crystal & symmetry & functional & remark & volume per atom [A^3/atom] & experiment \\
\hline
Al₂InGaTe₄ & I222 & PET-OMAD-S (machine-learned potential) & - & 27.4 & - \\
Mg₃ZnO₄ & P3m1 & LDA & - & 11.5 & - \\
In₃GaSb₄ & P-43m & PET-OMAD-S (machine-learned potential) & - & 33.0 & - \\
Pb₂SeTe & Cm & PET-MAD-S 1.6 (machine-learned potential) & - & 32.4 & - \\
Li₂AgCl₃ & Immm & PBEsol & - & 18.0 & - \\
MgZnO₂ & Cmmm & r2SCAN & - & 12.3 & - \\
Pt₃CoSi₄ & Cmc2₁ & PBEsol & - & 14.0 & - \\
HfTiSi₂ & Pmn2₁ & PBEsol & - & 15.6 & - \\
IrPtGe₂ & Pmn2₁ & MACE-MPA-0 (machine-learned potential) & - & 16.3 & - \\
Ga₃AlN₄ & Cm & GFN1-xTB (tight binding) & - & 12.8 & - \\
α′-Ag3In & Pm-3m & PBE & - & 19.0 & volume = 17.79 Å³/atom (diffraction) \\
AlGaAs₂ & P4/mmm & SCAN & - & 18.5 & - \\
Ga₃Al₂InSb₆ & Cm & r2SCAN & doubtful: the cells may differ in a second way, such as a distortion that only some of them made, so their differences needn't come from the stated change & 24.3 & - \\
In2GaSb3 & I-4m2 & PBE & - & 34.3 & - \\
Ge3Si3N8 & Pm & PBEsol & - & 11.4 & - \\
Cu₂In₂STe₃ & C2 & PET-MAD-S 1.6 (machine-learned potential) & - & 27.7 & - \\
stishovite (SiO₂) & - & r²SCAN+rVV10 & - & 7.8 & volume = 7.76 Å³/atom (diffraction) \\
MgAl2O4 spinel & Fd-3m & rigid-ion Morse (force field) & - & 9.4 & volume = 9.45 Å³/atom (diffraction) \\
KNaLi6Pb2O8 & P1 & MACE-MPA-0 (machine-learned potential) & - & 12.6 & - \\
MgSiO₃ & C2/m & WC & - & 9.3 & MgSiO3 (Pbca): volume = 10.41 Å³/atom (diffraction) \\
Zn4Se3Te & Amm2 & Stillinger-Weber (force field) & - & 24.3 & - \\
PdCoO₂ delafossite & - & MACE-MPA-0 (machine-learned potential) & - & 11.0 & - \\
Mg₂SnS₃ & P-3m1 & r2SCAN & - & 20.0 & - \\
LaSiGeNbO₈ & I-4m2 & BLYP & - & 13.1 & - \\
In₃AlGa₂N₆ & Cm & PET-OMat-S (machine-learned potential) & - & 13.6 & - \\
Hf₂TiNb₂C₂N₃ & Imm2 & PET-OMat-S (machine-learned potential) & - & 11.3 & - \\
Hf5CN4 & I4/m & PBE & - & 11.8 & - \\
GaSb & - & PBEsol & - & 28.6 & - \\
Ti₂SeS & Imm2 & PET-OMAD-S (machine-learned potential) & - & 15.4 & - \\
InBP₂ & R3m & PBE & - & 18.6 & - \\
Ga₄SbP₃ & P-43m & PET-OMat-S (machine-learned potential) & - & 23.0 & - \\
rhombohedral Bi2Se3 & R-3m & MACE-MPA-0+D3(BJ) (machine-learned potential) & - & 28.3 & volume = 28.38 Å³/atom (diffraction) \\